Simulation summary

compound  symmetry  case  theory  remark  computed band-gap energy [eV]  experiment
ZnPbO2  P4mm  -  rev-vdW-DF2  -  0.8  -
orthorhombic Pb₃HfTi₂O₉  Cmmm, no. 65  P = 4 GPa  optB88-vdW  -  2.1  -
monoclinic MnZnS₂  Cm, no. 8  -  hybrid DFT (HSE06)  -  3.2  -
alpha-Ti  P63/mmc  -2.4% biaxial strain in the (0001) plane, other dimensions held  vdW-DF-C09  -  0.0  unstrained Ti (P63/mmc): band gap = 0 eV (a metal, no gap)
hexagonal WMoSe₂Te₂  P6̄m2, no. 187  (0001) plane strained biaxially by +2.4%  GW (G₀W₀@PBE)  doubtful: the step to a band edge, which was taken from another method's bands, may not hold here  0.7  -
ZrTiTe₄  -  two-dimensional structure  hybrid DFT (HSE06)  -  0.0  -
cubic Sr₂TiPbO₆  Fm3̄m, no. 225  constrained to the Ba₂TiPbO₆ lattice  r2SCAN0  -  3.6  -
orthorhombic Ge₄Se₃S  Cmc2₁, no. 36  -  DFT (LDA)  -  0.4  GeS0.25Se0.75 (alloy, Pnma): band gap = 1.27 eV (nanostructure, diffuse reflectance)